| Formula | Symmetry | System | Functional | Remark | Calculated minimum direct band gap [eV] | experiment |
|---|---|---|---|---|---|---|
| cubic cadmium(II) oxide (CdO) | F-43m | (1 1 0) surface plane, 7.2 Å slab | HSE | - | 1.755 | bulk CdO (Fm-3m): smallest direct gap 2.2 eV |
| orthorhombic titania (TiO2) | Pnma | (0 1 0) surface plane, 3.7 Å slab | HSE | - | 5.192 | bulk TiO2 (anatase, I41/amd): smallest direct gap 3.98 eV (experiment quoted from earlier work) |
| MgZn2Te3 | Imm2 | (100) surface, 6.5 Å film | DFT-LDA | - | 1.921 | - |
| rhombohedral ordered AlP0.5As0.5(11-20) | R3m | 15.8 Å slab | vdW-DF-cx | - | 1.478 | - |
| rhombohedral PbCdSSe | R3m | - | PBE0@PBE | - | 2.627 | - |
| monoclinic ordered Sc2Se0.5Te2.5 | Cm | - | HSEsol | - | 0.984 | - |
| gamma-cuprous bromide(1 1 0) | - | 8.1 Å slab | GGA-PBE | - | 1.612 | bulk CuBr (F-43m): band gap 3.0 eV (approximate) |
| alpha-PbO2-type germania(1 0 0) | - | 4.3 Å slab | HSE06@PBE | - | 3.724 | bulk GeO2 (rutile, P42/mnm): optical gap 5.35 eV (direct-allowed transition) |
| tetragonal Cd2HgTe3 | I-4m2 | - | r2SCAN+D4 | - | 0.447 | - |
| monoclinic SnGeSb4Te8 | C2/m | - | rev-vdW-DF2 | doubtful: the gap is so narrow that the bands may be crossed or inverted | 0.113 | - |
| vacancy-ordered double perovskite Cs2SnCl6 | Fm-3m | (110) surface, 3.7 Å film | vdW-DF-cx | - | 3.108 | bulk Cs2SnCl6 (vacancy-ordered double perovskite, Fm-3m): band gap 3.9 eV |
| A-type scandia(0001) | - | 22.2 Å slab | GGA-PBEsol | - | 3.987 | bulk Sc2O3 (Ia-3): band gap 6.0 eV (approximate) |
| tetragonal aluminium tantalate (AlTaO4) | I4_1md | (1 1 0) surface plane, 6.9 Å slab | HSE06@PBE | - | 5.394 | - |
| trigonal Ga2AlNP2(11-20) | P3m1 | 3.6 Å slab | GGA-PBEsol | - | 2.284 | - |
| baddeleyite (zirconium dioxide) | - | (0 1 0) surface plane, 5.2 Å slab | HSE06@PBE | - | 3.691 | bulk ZrO2 (monoclinic, P21/c): smallest direct gap 5.3 eV (electron energy loss spectroscopy) |
| hexagonal boron nitride (BN) | P-6m2 | atomically thin sheet, 3-layer slab | HSE | - | 5.960 | BN (hexagonal (h-BN), P63/mmc): smallest direct gap 6.45 eV (film, doped, 300 K, photocurrent excitation spectroscopy) |
| monoclinic In4TeSe2S | Pm | atomically thin sheet, 1 layer thick | PBE+D3(BJ) | - | 1.450 | - |
| ordered In0.5Ga0.5N | - | (010)-oriented film, ~12 Å thick, indexed on the ordered crystal's axes | HSE06@PBE | - | 1.428 | - |
| orthorhombic Ga3PAs2(1 0 0) | Imm2 | 7.9 Å slab | GGA-PBE | - | 1.280 | - |
| monoclinic ordered Si0.75Ge0.25(0 1 0) | Cc | 6.7-Å-thick slab passivated with hydrogen | GGA-PBE | - | 1.005 | - |
| GeSSe | P3m1 | sheet, 1 layer | PBEsol0 | - | 2.061 | - |
| ferroelectric LiNbO3 | R3c | (11-20) surface, 5.1 Å film | HSE06@PBE | - | 5.496 | bulk LiNbO3 (R3c): smallest direct gap 4.0 eV (single crystal, 298 K, direct transition) |
| CuPt-ordered Ga2PAs | R3m | (11-20) surface, 5.9 Å film | HSEsol | - | 1.100 | GaP0.5As0.5 (alloy, F-43m): smallest direct gap 2.04 eV (polycrystal, 1e+17 carriers per cm³, 300 K, electroreflectance) |
| wulfenite (PbMoO4) | I41/a | (001) surface, 12.3 Å film | r2SCAN+rVV10 | - | 2.908 | - |